DFT results

[PBE+D3(BJ)] ZnO (zinc monoxide), at 8 GPa: mean electron effective mass = 0.16 m_e; vs measured: ZnO (P63mc) at ambient pressure: electron mass = 0.27 m_e (mean value)
[HSE06@PBE] Ruddlesden-Popper dibarium stannate (space group I4/mmm, #139), +1.6% uniaxial strain along [001], other dimensions held: computed smallest direct gap = 4.586 eV
[PBE] β-trilithium antimonide, -1.6% uniaxial strain along [110]: computed smallest direct gap = 2.492 eV; vs measured: Li3Sb (Fm-3m): smallest direct gap = 3.1 eV (film, optical)
[PBEsol] ZnGeN2 (zinc germanium dinitride) (space group R-3m, #166): elastic constant C13 = 95.11 GPa, elastic constant C33 = 422.4 GPa, elastic constant C44 = 54.60 GPa, Poisson's ratio (Hill average) = 0.297, longitudinal speed of sound in a polycrystal = 6.958 km/s, transverse speed of sound in a polycrystal = 3.739 km/s
[PBEsol] Heusler LuNi2Sn (space group Fm-3m): density = 10.86 g/cm³, mean distance to the nearest neighbour = 2.733 Å, lattice constant a = 6.311 Å, mean distance from the Lu site to its 8 nearest neighbours = 2.733 Å; vs measured: a = 6.345 Å (diffraction)
[PBEsol] Hf2Ni (space group I4/mcm, #140): resistivity from phonons at 300 K (in the basal plane) = 124.7 μΩ cm, resistivity from phonons at 300 K (along c) = 99.95 μΩ cm, electron-phonon coupling constant λ = 0.587, electrons' mean free path at 300 K = 2.159 nm
[PET-MAD-S 1.6 (machine-learned potential)] InAlPAs (space group P3m1, #156), -1.2% biaxial strain in the (0001) plane: volume = 24 Å³/atom
[PBEsol] zinc gallium oxide spinel: lowest optical phonon at the zone centre (negative if imaginary) = 127.0 cm⁻¹, mean lattice thermal conductivity at 300 K = 22.22 W/(m K), mean lattice thermal conductivity at 300 K with a single isotope of each element = 22.56 W/(m K); vs measured: thermal conductivity = 22.1 W/(m K) (spinel, single crystal, 298 K)
[PBEsol] MoCo2Al (space group P4/mmm), on the lattice of NbCo2Al: resistivity times mean free path, ρλ (in the basal plane) = 11.02 10⁻¹⁶ Ω m², resistivity times mean free path, ρλ (along c) = 12.88 10⁻¹⁶ Ω m²
[WC] W2Si3 (space group I4/mmm, #139), on the lattice of W2Al3: density of states within about 0.2 eV of the Fermi level = 0.633 states/eV per atom
[HSE06] Cd2SeTe (space group P-4m2, #115): computed smallest direct gap = 1.099 eV
[PET-OMAD-S (machine-learned potential)] NaGe2 (space group P-3m1, #164): shear modulus (Hill average) = 15.44 GPa, Young's modulus (Hill average) = 39.82 GPa, elastic constant C11 = 85.68 GPa, elastic constant C12 = 32.51 GPa, elastic constant C13 = 16.27 GPa, elastic constant C33 = 29.29 GPa